According to DFT (LDA), MoP (P-6m2) (-2.4% biaxial strain in the (0001) plane) (remark: without LO-TO splitting) has a highest optical phonon frequency at Γ of 440 1/cm. Measurements on unstrained MoP (P-6m2) find a highest zone-centre phonon of 409 cm⁻¹ (single crystal, Raman at room temperature). According to DFT-PBE, InSc3N4 (C2/m) (at 6 GPa) (remark: without LO-TO splitting) has a highest optical phonon frequency at Γ of 618 1/cm. According to DFT-PBE, germanium carbide (R-3m) (on the lattice of SiC) (remark: without LO-TO splitting) has a highest optical phonon frequency at Γ of 1036 1/cm. At the MACE-MPA-0 (machine-learned potential) level, TeSi3O8 (C2) (remark: without LO-TO splitting) shows a highest optical phonon frequency at Γ of 1138 1/cm. At the DFT-PBE level, Ga3PAs2 (Imm2) (on the lattice of Ga3PSb2) (remark: without LO-TO splitting) shows a highest optical phonon frequency at Γ of 272 1/cm. According to PET-MAD-S 1.6 (machine-learned potential), NaCu3S2 (C2/m) (remark: without LO-TO splitting) has a highest optical phonon frequency at Γ of 314 1/cm. At the PET-OMAD-S (machine-learned potential) level, WTaCSi (R3m) (remark: doubtful: it relaxed to a cell whose proportions differ from the given one's by over 8%; without LO-TO splitting) shows a highest optical phonon frequency at Γ of 720 1/cm. At the MACE-MPA-0 (machine-learned potential) level, zinc-blende cadmium selenide (remark: without LO-TO splitting) shows a highest optical phonon frequency at Γ of 146 1/cm. Experimentally, it has a zone-centre TO phonon of 169 cm⁻¹ (zincblende, 300 K).